DFT results

Calculations on SnIr2Se5 in P2/m with r2SCAN+rVV10 yield a cell volume per atom of 22.3 Å³ per atom.

Calculations on Tl3Bi2Br9 in P-3m1 with PBE yield a cell volume per atom of 40.0 Å³ per atom.

Calculations on BaPbZr2O6 in R3 with PBE yield a cell volume per atom of 15.0 Å³ per atom.

With r2SCAN, we obtain for VMn2P in Fm-3m a cell volume per atom of 10.6 Å³ per atom.

Calculations on NaErS2 in R-3m with rev-vdW-DF2 yield a cell volume per atom of 21.9 Å³ per atom. In the lab, it shows a volume of 22.37 Å³/atom (diffraction).

Calculations on SrMg2N2 in P-3m1 with HSE06+D3 yield a cell volume per atom of 13.6 Å³ per atom.

With PBE, we obtain for W2MnB6 in Cmcm a cell volume per atom of 9.1 Å³ per atom.

Calculations on CsBaBr3 in Cmcm with r2SCAN yield a cell volume per atom of 42.3 Å³ per atom.

Calculations on Mg2InCr3S8 in R-3m with r2SCAN yield a cell volume per atom of 19.7 Å³ per atom.

Calculations on Ti3B8P6 in P-3m1 with PBE yield a cell volume per atom of 11.3 Å³ per atom.

With r2SCAN+rVV10, we obtain for CdIn2Cl4 in I4/mmm a cell volume per atom of 29.3 Å³ per atom.

Calculations on CsLiSnAs2 in I-4m2 with r2SCAN+rVV10 yield a cell volume per atom of 27.7 Å³ per atom.

Calculations on Li2Mo3N2S4 in Cm with r2SCAN+rVV10 yield a cell volume per atom of 14.0 Å³ per atom.

With r2SCAN, we obtain for lead magnesium tungstate in Fm-3m a cell volume per atom of 12.7 Å³ per atom. In the lab, Pb2MgWO6 (Pnma) shows a volume of 12.90 Å³/atom (diffraction).

With r2SCAN, we obtain for ThScSb in I4/mmm a cell volume per atom of 27.5 Å³ per atom.

Calculations on K4AgF5 in Immm with HSE06 yield a cell volume per atom of 18.5 Å³ per atom.